| crystal | space group | theory | atomic volume [Å3/atom] | observed |
|---|---|---|---|---|
| Cd2MgSeTe2 | P3m1, #156 | DFT-PBEsol | 32 | - |
| alpha-tin monoxide | P4/nmm, #129 | PBE+D3(BJ) | 17 | volume = 17.48 Å³/atom (diffraction) |
| Mg2ClBr3 | P2/m | PBE+D3(BJ) | 25 | - |
| Co2NiRuSi8 | I4/mmm | DFT-PBEsol | 13 | - |
| gallium phosphide | - | PET-MAD-S 1.6 (machine-learned potential) | 20 | volume = 20.24 Å³/atom (diffraction) |
| SnSiS4 | P-4m2 | PET-MAD-S 1.6+D3(BJ) (machine-learned potential) | 23 | - |
| Al5GaTi6 | C2/m, #12 | PET-MAD-S 1.6 (machine-learned potential) | 16 | - |
| SnHfSiGeO8 | Cmm2, #35 | DFT-PBE | 11 | - |